G0W0 with the Bethe-Salpeter equation (from r²SCAN) gives spinel CdAl2O4 a calculated optical energy gap from BSE on top of G0W0 of 5.11 eV, a lowest G₀W₀-BSE excitation energy at Q = 0 of 5.11 eV and a calculated exciton binding energy included in the optical gap of 0.33 eV.
DFT-HSE06 predicts that Mg2HgZnS4 (space group I-42m) has a calculated minimum direct band gap of 2.79 eV.
DFT-r2SCAN predicts that Mg7SiN6 (space group Ibam, #72) has a compression modulus of 130 GPa.
DFT-r2SCAN gives half-Heusler LiInSn(210) surface a surface energy per unit area of 0.56 J m-2.
DFT-r2SCAN predicts that Cu2B2Te3S(110) surface (space group C2, #5) has a surface energy per unit area of 0.37 J m-2.
DFT-r2SCAN gives Tl (space group P63/mmc) (no spin) a crystal density of 11.28 g cm⁻³, a cohesive energy (E_coh) of 2.08 eV per atom and a density of states at the Fermi energy of 0.405 per eV per atom. Measurements on Tl (hcp, P63/mmc) find a cohesive energy of 182.2 kJ/mol (sublimation enthalpy at 298 K). Measurements on Tl (α, hexagonal, P63/mmc) find a density of 11.85 g/cm³ (293 K).
DFT-r2SCAN gives strontium lanthanum ruthenium oxide (Sr2LaRuO6) (space group R-3, #148) a crystal density of 5.74 g cm⁻³ and a cohesive energy (E_coh) of 5.71 eV per atom.
r²SCAN+rVV10 gives B1 NaH a compression modulus of 25 GPa. In the lab, NaH (Fm-3m) shows a bulk modulus of 19 GPa (NaCl).
derived from r²SCAN and from AFQMC on cohesion (with the RPA's size correction) gives gallium aluminum nitride (Ga2AlN3) (space group Imm2, #44) an AFQMC cohesive energy density of 0.4518 eV/Å³.
DFT-r2SCAN gives intermetallic Y2NiZn16 (space group R3m, #160) a compression modulus of 98 GPa.
DFT-r2SCAN gives hafnium telluride (Hf3Te4) (space group P63/m, #176) a total magnetic moment per atom of 0.00 μB/atom.
DFT-r2SCAN gives NaCl-type LaP a volume of 28.0 Å³/atom. As measured, LaP (Fm-3m) has a volume of 27.18 Å³/atom (diffraction).